DFT results

WMoC (space group P3m1, no. 156) (-4.5% uniaxial strain along [1-100], other dimensions held) was studied in PET-OMat-S (machine-learned potential), where its strain energy per atom equals 41.17 meV/atom and its applied uniaxial stress (σ > 0 for tension) equals -23.92 GPa.
Sb2PCl (space group P3m1) (at 3 GPa) was studied in PBEsol, where its relative volume variation equals -5.725 %.
Within PET-OMat-S+D3(BJ) (machine-learned potential), Hf3Si3N8 (space group P-6) is found to have a volume of 13 Å3/atom.
fcc elemental ruthenium was studied in PBE, where its density of states within about 0.2 eV of the Fermi energy equals 1.128 states/eV per atom, its average Fermi velocity equals 6.590 10⁵ m/s, its polycrystalline shear modulus in the Voigt-Reuss-Hill approximation equals 189.0 GPa, its E_Hill equals 473.2 GPa, its C11 equals 483.6 GPa and its C12 equals 235.1 GPa. Measurements on Ru (cph, P63/mmc) find a Young's modulus of 417 GPa. Measurements on Ru (hcp, P63/mmc) find a shear modulus of 173 GPa.
YFe2Si2 (space group I4/mmm, no. 139) (+2% biaxial strain in the (001) plane, other dimensions held) was studied in PW91, where its density of states within about 0.2 eV of the Fermi energy equals 0.847 states/eV per atom.
PIN (Pb2InNbO6) (space group P4/mmm, no. 123) was studied in PBEsol+U (remark: doubtful), where its hole effective mass (harmonic mean over directions) equals 0.686 m_e.
chromium sesquiselenide (Cr2Se3) (space group R-3, no. 148) (+0.75% uniaxial strain along [0001]) was studied in SevenNet-0 (machine-learned potential), where its strain energy per atom equals 0.202 meV/atom and its applied uniaxial stress (σ > 0 for tension) equals 0.417 GPa.
Within optB86b-vdW, GaAlAsSb (space group R3m, no. 160) is found to have a heat of formation of -0.2 eV per atom.
Within CHGNet 0.3.0 (machine-learned potential), Mg6CdZnSe8 (space group Cmmm, no. 65) is found to have a volume of 21 Å3/atom.
Ba2HfZrO6 (space group P4/mmm, no. 123) was studied in PBEsol, where its volume equals 15 Å3/atom.
Within PBE0@PBE, Mg2Zn2SeTe3 (space group Pmm2) is found to have a theoretical band gap Eg of 2.7 eV.
monoclinic tungsten diphosphide (at 1.5 GPa) was studied in PET-OMat-S (machine-learned potential), where its volume equals 15 Å3/atom. Measurements on WP2 (C2/m) at ambient pressure find a volume of 14.60 Å³/atom (diffraction).
LaRhGa3 (space group I4mm) was studied in r²SCAN, where its density of states within about 0.2 eV of the Fermi energy equals 0.562 states/eV per atom.
ScAlN2 (space group R-3m) was studied in PET-OMAD-S (machine-learned potential), where its heat of formation equals -1.7 eV per atom.
theta-aluminium oxide was studied in PET-OMAD-S+D3(BJ) (machine-learned potential), where its volume equals 9 Å3/atom. In experiments on Al2O3 (C2/m), the volume is 9.37 Å³/atom (diffraction).
Within PET-OMAD-S (machine-learned potential), ScAl5N6 (space group R3, no. 146) (+3% biaxial strain in the (11-20) plane) is found to have a strain energy per atom of 18.17 meV/atom and an average of the two in-plane principal stresses (tension taken as positive) of 8.732 GPa.
InGaAl2N4 (space group P-6m2, no. 187) (at 8 GPa) was studied in PBE+D3(BJ)-ATM, where its volume equals 11 Å3/atom.
PtMoTe4 (space group P-6m2, no. 187) (+2% biaxial strain in the (0001) plane) was studied in PBE, where its theoretical band gap Eg equals 0.0 eV.
Within PBE, CaPbCuO3 (space group Imm2, no. 44) (at 2.5 GPa) is found to have a volume of 14 Å3/atom.
Within PBE+D4, In3P2Sb (space group I-4m2, no. 119) (at 1.5 GPa) is found to have a volume of 28 Å3/atom.
HfZrO4 (space group Cmmm) was studied in PBEsol, where its ΔE relative to Pmmn equals 34.43 meV/atom.
ZrTi3O8 (space group C222, no. 21) was studied in GFN1-xTB (tight binding), where its volume equals 11 Å3/atom.
Within PBE, CoRu3AgCd3 (space group P4mm, no. 99) is found to have a net spin moment of 0.3 μB per atom.
K2Mg2PSb (space group P3m1, no. 156) was studied in PW91 (remark: doubtful: it includes the strain energy of another functional's geometry), where its heat of formation equals -0.4 eV per atom.